Computed values

PBEsol gives PdNi2Ga (P4/mmm) (-0.8% biaxial strain in the (110) plane) a cell volume per atom of 12.1 Å^3/atom. LDA predicts that HgCd5S3Se3 (P3m1) has a cell volume per atom of 25.5 Å^3/atom. r2SCAN+D3(BJ) gives ordered Mo0.5W0.5Au5 (C2/m) a cell volume per atom of 17.2 Å^3/atom. r²SCAN gives LaW2Si2C (P4/mmm) a cell volume per atom of 16.4 Å^3/atom. r²SCAN gives Sr2YS3 (P-3m1) a cell volume per atom of 24.9 Å^3/atom. PBEsol predicts that BaMgGe (P4/nmm) has a cell volume per atom of 27.8 Å^3/atom. When it is measured, the volume is 28.42 Å³/atom (diffraction). HSE06 gives Fe7Pd (Im-3m) a cell volume per atom of 12.7 Å^3/atom. PBEsol gives Ag2HgZrTe4 (I-42m) a cell volume per atom of 32.7 Å^3/atom. r²SCAN predicts that In2SnBi2 (C2/m) (+0.5% biaxial strain in the (100) plane) has a cell volume per atom of 29.8 Å^3/atom. HISS+SOC gives TaAu5 (C2/m) (at 12 GPa) a cell volume per atom of 16.3 Å^3/atom. HSE06 predicts that ilmenite TiNiO3 (R-3) (remark: not the ground state) has a cell volume per atom of 10.0 Å^3/atom. Measurements on it find a volume of 10.08 Å³/atom (diffraction). HSE06 gives Ni2SnO4 (Fd-3m) (remark: not the ground state) a cell volume per atom of 11.1 Å^3/atom.